GGA-PBEsol run on monoclinic Ir2Co3Ni (C2/m, #12), +2.4% uniaxial strain along [001] finished: lattice constant a = 10.85 Å, lattice constant b = 2.592 Å, lattice constant c = 5.225 Å, density = 14.38 g/cm³, mean distance to the nearest neighbour = 2.514 Å, shortest distance from Ir to its first shell of neighbours = 2.524 Å
GGA-PBE run on orthorhombic Cu12Sn2SiGe (Fmm2, #42), -3% biaxial strain in the (010) plane finished: lattice constant a = 8.250 Å, lattice constant b = 11.57 Å, lattice constant c = 9.014 Å, density = 8.494 g/cm³, mean distance to the nearest neighbour = 2.558 Å, shortest distance from Ge to its first shell of neighbours = 2.569 Å
GGA-PBEsol run on tetragonal K2HgO2 (I4/mmm, #139), -0.5% uniaxial strain along [110] finished: lattice constant a = 3.883 Å, lattice constant c = 13.96 Å, density = 4.903 g/cm³, mean distance to the nearest neighbour = 2.241 Å, shortest distance from O to its first shell of neighbours = 1.981 Å, longest distance from O to its first shell of neighbours = 1.981 Å [measured: unstrained K2HgO2 (I4/mmm): a = 3.92, c = 13.974 Å (diffraction)]
GGA-PBEsol run on LiZnP (F-43m) finished: lattice constant a = 5.662 Å, density = 3.781 g/cm³, mean distance to the nearest neighbour = 2.452 Å, shortest distance from Zn to its first shell of neighbours = 2.452 Å, longest distance from Zn to its first shell of neighbours = 2.452 Å [measured: a = 5.751 Å (powder, X-ray diffraction)]
GGA-PBEsol run on CdZnO2 (Pmc21), +0.75% biaxial strain in the (010) plane finished: lattice constant a = 3.405 Å, lattice constant b = 5.932 Å, lattice constant c = 5.532 Å, density = 6.234 g/cm³, mean distance to the nearest neighbour = 2.029 Å, shortest distance from Cd to its first shell of neighbours = 2.186 Å
GGA-PBEsol run on MnP-type iron(III) phosphide, +1% biaxial strain in the (010) plane finished: lattice constant a = 5.154 Å, lattice constant b = 2.979 Å, lattice constant c = 5.773 Å, density = 6.506 g/cm³, mean distance to the nearest neighbour = 2.219 Å, shortest distance from P to its first shell of neighbours = 2.219 Å [measured: FeP (Pnma): a = 5.099, b = 3.251, c = 5.695 Å (diffraction, on the paper's own axes); unstrained FeP (MnP type, Pnma): density 6.07 g/cm³ (298 K)]
GGA-PBE run on hexagonal NdMnSn (P63mc, #186) finished: lattice constant a = 9.489 Å, lattice constant c = 7.501 Å
GGA-PBE run on tetragonal MoAl2 (I41/amd, #141), at 4 GPa finished: lattice constant a = 3.864 Å, lattice constant c = 23.85 Å, density = 5.593 g/cm³, mean distance to the nearest neighbour = 2.623 Å, shortest distance from Al to its first shell of neighbours = 2.619 Å, longest distance from Al to its first shell of neighbours = 2.860 Å
GGA-PBE run on tetragonal Li2CoSn2 (I41/amd, #141) finished: lattice constant a = 4.378 Å, lattice constant c = 19.18 Å
GGA-PBEsol run on cubic Mn3SnC (Pm-3m, #221) finished: lattice constant a = 3.842 Å, density = 8.653 g/cm³, mean distance to the nearest neighbour = 2.080 Å, shortest distance from Mn to its first shell of neighbours = 1.921 Å, longest distance from Mn to its first shell of neighbours = 1.921 Å [measured: a = 3.989 Å (cubic antiperovskite, powder, 300 K, x-ray diffraction)]
r2SCAN meta-GGA run on tetragonal TiWRuAl2 (I4mm, #107) finished: lattice constant a = 3.118 Å, lattice constant c = 15.18 Å, density = 8.700 g/cm³, mean distance to the nearest neighbour = 2.633 Å, shortest distance from W to its first shell of neighbours = 2.669 Å, longest distance from W to its first shell of neighbours = 3.196 Å
GGA-PBEsol run on tetragonal NiMn (P4/mmm, #123), +0.75% uniaxial strain along [001] finished: lattice constant a = 2.472 Å, lattice constant c = 3.599 Å, density = 8.581 g/cm³, mean distance to the nearest neighbour = 2.472 Å, shortest distance from Ni to its first shell of neighbours = 2.472 Å, longest distance from Ni to its first shell of neighbours = 2.509 Å [measured: unstrained NiMn (L1_0, P4/mmm): a = 2.6, c = 3.55 Å (small primitive tetragonal cell)]
rev-vdW-DF2 run on monoclinic ordered MoS0.25Te1.75 (Cm, #8), +1% biaxial strain in the (001) plane finished: lattice constant a = 28.88 Å, lattice constant b = 3.521 Å, lattice constant c = 6.012 Å, density = 7.279 g/cm³, mean distance to the nearest neighbour = 2.652 Å, shortest distance from Te to its first shell of neighbours = 2.716 Å
r2SCAN meta-GGA run on tetragonal KLaSn2O6 (P4/mmm, #123) finished: lattice constant a = 4.055 Å, lattice constant c = 8.167 Å, density = 6.325 g/cm³, mean distance to the nearest neighbour = 2.186 Å, shortest distance from Sn to its first shell of neighbours = 2.006 Å, longest distance from Sn to its first shell of neighbours = 2.077 Å
GGA-PBE run on IrAgCdSn (P21), +1.6% biaxial strain in the (100) plane finished: lattice constant a = 5.170 Å, lattice constant b = 5.464 Å, lattice constant c = 5.631 Å, density = 11.22 g/cm³, mean distance to the nearest neighbour = 2.731 Å, shortest distance from Ag to its first shell of neighbours = 2.765 Å
GGA-PBE run on tetragonal CaBaZr2O6 (P4/mmm, #123) finished: lattice constant a = 4.187 Å, lattice constant c = 8.370 Å, density = 5.159 g/cm³, mean distance to the nearest neighbour = 2.250 Å, shortest distance from Zr to another atom = 2.044 Å
GGA-PBEsol run on hexagonal tungsten monophosphide (P-6m2, #187), -3% biaxial strain in the (0001) plane finished: lattice constant a = 3.116 Å, lattice constant c = 3.266 Å, density = 12.99 g/cm³, mean distance to the nearest neighbour = 2.430 Å, shortest distance from P to its first shell of neighbours = 2.430 Å, longest distance from P to its first shell of neighbours = 2.430 Å [measured: unstrained WP (Pnma): density 12.4 g/cm³]
GGA-PBEsol run on PtAuIn4 (R-3m), +2.25% biaxial strain in the (0001) plane finished: lattice constant a = 4.658 Å, lattice constant c = 21.86 Å, density = 10.33 g/cm³, mean distance to the nearest neighbour = 2.766 Å, shortest distance from Pt to its first shell of neighbours = 2.714 Å, longest distance from Pt to its first shell of neighbours = 2.806 Å
GGA-PBEsol run on trigonal Cu2MgHfSe4 (P-3m1, #164) finished: lattice constant a = 3.760 Å, lattice constant c = 15.06 Å, density = 5.817 g/cm³, mean distance to the nearest neighbour = 2.332 Å
GGA-PBE run on cubic LuGa3 (Pm-3m, #221) finished: lattice constant a = 4.219 Å, density = 8.492 g/cm³, mean distance to the nearest neighbour = 2.983 Å [measured: a = 4.169 Å (diffraction)]
GGA-PBEsol run on Pd2Pt (Cmcm), at 8 GPa finished: lattice constant a = 3.860 Å, lattice constant b = 11.52 Å, lattice constant c = 3.831 Å, density = 15.90 g/cm³, mean distance to the nearest neighbour = 2.706 Å, mean distance from the Pt site to its 12 nearest neighbours = 2.718 Å
GGA-PBE run on orthorhombic yttrium orthoniobate (Cmmm, #65), at 7.5 GPa finished: lattice constant a = 6.844 Å, lattice constant b = 7.019 Å, lattice constant c = 3.208 Å, density = 5.296 g/cm³, mean distance to the nearest neighbour = 2.009 Å [measured: YNbO4 (C2/c) at ambient pressure: density 5.52 g/cm³]
PBE+U run on orthorhombic SrVB3O7 (Cmme, #67) finished: lattice constant a = 8.167 Å, lattice constant b = 12.03 Å, lattice constant c = 4.654 Å
GGA-PBE run on rhombohedral BaTiO3 (R3m), +2.4% biaxial strain in the (0001) plane finished: lattice constant a = 5.863 Å, lattice constant c = 7.026 Å, density = 5.555 g/cm³, mean distance to the nearest neighbour = 2.054 Å, shortest distance from Ba to its first shell of neighbours = 2.794 Å, longest distance from Ba to its first shell of neighbours = 2.991 Å [measured: unstrained BaTiO3 (R3m): a = 5.655, c = 6.955 Å (diffraction); unstrained BaTiO3 (perovskite, P4mm): density 6.02 g/cm³]
PBE+U run on AuVO2 (Ama2) finished: lattice constant a = 24.80 Å, lattice constant b = 5.351 Å, lattice constant c = 3.133 Å
GGA-PBE run on molybdenum, at 3 GPa finished: lattice constant a = 3.151 Å, density = 10.19 g/cm³, mean distance to the nearest neighbour = 2.729 Å, shortest distance from Mo to its first shell of neighbours = 2.729 Å, longest distance from Mo to its first shell of neighbours = 2.729 Å, change in volume = -1.118 % [measured: Mo (Im-3m) at ambient pressure: density 10.22 g/cm³ (at STP); Mo (bcc, Im-3m) at ambient pressure: a = 3.15 Å (298 K)]
GGA-PBEsol run on orthorhombic LiIrAu (Imma, #74) finished: lattice constant a = 4.874 Å, lattice constant c = 7.783 Å, density = 12.76 g/cm³, mean distance to the nearest neighbour = 2.677 Å, shortest distance from Ir to its first shell of neighbours = 2.437 Å, longest distance from Ir to its first shell of neighbours = 2.668 Å
PBE+D3(BJ) run on monoclinic Se2S (C2, #5), -2% biaxial strain in the (001) plane finished: lattice constant a = 6.757 Å, lattice constant b = 4.156 Å, lattice constant c = 4.949 Å, density = 4.541 g/cm³, mean distance to the nearest neighbour = 2.276 Å, shortest distance from Se to its first shell of neighbours = 2.276 Å
GGA-PBEsol run on hexagonal tungsten mononitride (P63mc, #186), -1.2% biaxial strain in the (0001) plane finished: lattice constant a = 2.855 Å, lattice constant c = 6.470 Å, density = 14.39 g/cm³, mean distance to the nearest neighbour = 1.997 Å, shortest distance from W to its first shell of neighbours = 1.997 Å, longest distance from W to its first shell of neighbours = 2.061 Å [measured: unstrained WN (hexagonal, P-6m2): density 15.94 g/cm³]
rev-vdW-DF2 run on Al3B5N8 (Pmm2), at 3 GPa finished: lattice constant a = 5.436 Å, lattice constant b = 5.854 Å, lattice constant c = 4.817 Å, density = 2.676 g/cm³, mean distance to the nearest neighbour = 1.515 Å, shortest distance from B to its first shell of neighbours = 1.383 Å
GGA-PBEsol run on orthorhombic HfZr2O6 (Immm, #71), at 8 GPa finished: lattice constant a = 3.538 Å, lattice constant b = 5.003 Å, lattice constant c = 10.61 Å, density = 8.079 g/cm³, mean distance to the nearest neighbour = 2.159 Å, shortest distance from O to its first shell of neighbours = 2.154 Å
GGA-PBEsol run on hexagonal YNiAl (P-62m, #189) finished: lattice constant a = 6.876 Å, lattice constant c = 3.869 Å, density = 5.491 g/cm³, mean distance to the nearest neighbour = 2.662 Å [measured: a = 7.045, c = 3.845 Å (hexagonal ZrNiAl type, 300 K, powder XRD)]